Simulation summary

zinc-blende AlAs (space group F4̄3m)
functional: r2SCAN+D3(BJ)
remark: without LO-TO splitting
highest zone-center phonon frequency: 365 cm-1
experiment: highest zone-centre phonon = 363 cm⁻¹ (zinc blende, Raman)

NbTaW₂ (space group P4/mmm)
functional: PBEsol
remark: without LO-TO splitting
highest zone-center phonon frequency: 244 cm-1